hexagonal Al4C4Si, -3% biaxial strain in the (0001) plane / PET-OMAD-S+D3(BJ) (machine-learned potential) / atomic volume 10.4 Å³ per atom; vs lab value: unstrained Al4C4Si (P63mc): volume = 11.20 Å³/atom (298 K, diffraction)
AgCuHgHfS4 (space group I-4) / GGA-PBEsol / atomic volume 22.2 Å³ per atom
La3Li2Sn2 (space group No. 71), -2.4% biaxial strain in the (001) plane / GGA-PBEsol / atomic volume 27.6 Å³ per atom
SeSn3Te2 (space group No. 164), P-3m1 order with 33% unlike pairs / r²SCAN / atomic volume 30.5 Å³ per atom
NiTi austenite, at 16 GPa / HSE06 / atomic volume 12.2 Å³ per atom; vs lab value: NiTi (P21/m) at ambient pressure: volume = 13.68 Å³/atom (diffraction)
SnV4W4 (space group No. 44) / MACE-MPA-0 (machine-learned potential) / atomic volume 15.5 Å³ per atom
ReS2Te2W (space group No. 8), at 6 GPa / LDA / atomic volume 19.1 Å³ per atom
Ba6Bi3Se2 (space group No. 139) / r²SCAN+rVV10 / atomic volume 45.8 Å³ per atom